Calculated properties

DFT-LDA gives orthorhombic Hg₃Se₄Zn in Amm2, orthorhombic (remark: without LO-TO splitting) a maximum zone-center phonon frequency (no LO-TO splitting) of 210 1/cm.
HSE predicts that monoclinic ruthenium monoaluminide in Pm, monoclinic has a computed band gap of 0.00 eV. Measurements on RuAl (Pm-3m) find a band gap of 0 eV (metallic, no gap).
r²SCAN gives monoclinic LiO₈ in Cm, monoclinic (6 GPa) a cell length a of 7.715 Å, a cell parameter along the b axis of 5.627 Å, a lattice parameter c of 4.798 Å, a mass per unit volume of 2.742 g/cm³, an average nearest-neighbor distance ⟨d_NN⟩ of 1.305 Å and a shortest Li–X distance (X in the first shell) of 1.968 Å.
DFT-LDA predicts that orthorhombic GeLi₂PbS₂Se₂ in Fmm2, orthorhombic has a formation energy of -0.82 eV atom⁻¹.